Calculated properties

Task: estimate the GW (G₀W₀@PBE) result for Al3GaN4 [No. 215] (at a pressure of 4 GPa).
Answer: calculated lowest direct band-gap energy E_dir 4.798 eV
Experimentally, Al3GaN4 (alloy, P63mc) has a band gap of 5.2 eV (film, doped, 295 K, photoluminescence).

Task: estimate the DFT-PBE result for ZnCdS2 [No. 156] (remark: doubtful).
Answer: total (electronic + ionic) dielectric constant 10

Q: What does DFT (LDA) give for TiHfCaBaO6 [No. 82] (at a pressure of 10 GPa)?
A: The electron effective mass m* is 2.05 m_e.

Task: estimate the DFT-PBE result for CsCl-type AlRu (uniaxial ε_[001] = +2.4%, ε⊥ = 0).
Answer: calculated energy gap 0.0 eV
In experiments on unstrained AlRu (Pm-3m), the band gap is 0 eV (metallic, no gap).

Task: estimate the DFT-PBE result for Sc2YN3 [No. 71].
Answer: maximum first-shell bond length around yttrium 2.388 angstrom

Q: What does DFT (LDA) give for B1 SiC (remark: doubtful: it includes the strain energy of another functional's geometry)?
A: The relative energy vs. the P3m1 polymorph is -142.3 meV per atom.

Task: estimate the MACE-MPA-0+D3(BJ) (machine-learned potential) result for AsSbCl3I3 [No. 143].
Answer: arithmetic mean of the Voigt and Reuss shear moduli 4.29 GPa, Young's modulus (Voigt–Reuss–Hill average) 10.53 GPa, C11 13.60 GPa, C12 1.77 GPa, C13 4.24 GPa and C33 10.39 GPa

Q: What does PBEsol+SOC give for TiB2 [P6/mmm] (on the lattice of HfB2)?
A: The calculated energy gap is 0.0 eV.
As measured, unstrained TiB2 (P6/mmm) has a band gap of 0 eV (a metal, no gap).

Task: estimate the DFT (LDA) result for Mo2S3Se [No. 156] (uniaxial ε_[1-100] = +3.6%, ε⊥ = 0).
Answer: directionally averaged hole effective mass (harmonic mean) 0.675 m_e, strain energy 15.57 meV per atom and uniaxial stress (tension positive) 7.585 GPa

Task: estimate the PET-OMAD-S (machine-learned potential) result for Sc3GaN4 [No. 6] (remark: doubtful).
Answer: volume per atom 13 Å³/atom

Task: estimate the PET-OMat-S (machine-learned potential) result for GaAlAs2 [No. 8] (Cm configuration, 50% heteroatomic pairs).
Answer: formation enthalpy -0.4 eV per atom

Task: estimate the PET-OMat-S (machine-learned potential) result for NiPtZr2Si4 [No. 6].
Answer: formation enthalpy -0.7 eV per atom

Q: What does DFT-PBE give for t-Se (at a pressure of 1 GPa)?
A: The volume per atom is 26 Å³/atom.
In experiments on Se (P3121) at ambient pressure, the volume is 27.26 Å³/atom (diffraction).

Q: What does revPBE give for CuZr [Pm-3m] (-3% biaxial strain in the (111) plane)?
A: The electronic density of states near the Fermi level (within about 0.2 eV) is 1.240 states/eV per atom, the avg. Fermi velocity vF is 3.099 10⁵ m/s, the spin polarisation near the Fermi level is -10.34 % and the largest atomic spin magnetic moment is 0.283 μ_B.

Task: estimate the PW91 result for Te [Pm-3m] (remark: doubtful: it includes the strain energy of another functional's geometry).
Answer: relative energy vs. the C2/m polymorph -5.32 meV per atom

Task: estimate the CHGNet 0.3.0 (machine-learned potential) result for Al3InSb4 [No. 160].
Answer: volume per atom 31 Å³/atom